Computed values

When inverse Heusler Fe2CoSi [F-43m] (+1.5% biaxial strain in the (001) plane, other dimensions held) is calculated with DFT (r2SCAN), the magnetic moment per atom is 1.39 μ_B/atom. In experiments on unstrained Fe2CoSi (inverse Heusler Xa (Hg2CuTi type), F-43m), the saturation moment per atom is 1.248 μB. We ran optB88-vdW on Hf2ZrTa3Fe6 [Cmmm] and found that its magnetic moment per atom is 0.24 μ_B/atom. We ran CAM-B3LYP on LaFeF6 [Fm-3m] (ε_biax = -1.6% in the (110) plane) and found that its magnetic moment per atom is 0.62 μ_B/atom. When DyCu3Ga2 [P6/mmm] is calculated with hybrid DFT (HSE06), the magnetic moment per atom is 0.77 μ_B/atom. When Ca2Co3Ag [R-3m] is calculated with hybrid DFT (HSE06), the magnetic moment per atom is 0.76 μ_B/atom. When MnTiF6 [R-3] is calculated with B3PW91, the magnetic moment per atom is 0.62 μ_B/atom. When Zr2FeRh [P4/mmm] is calculated with AM05, the magnetic moment per atom is 0.18 μ_B/atom. We ran DFT (PBEsol) on Fe6Pt4NiPd [I4/mmm] and found that its magnetic moment per atom is 1.61 μ_B/atom.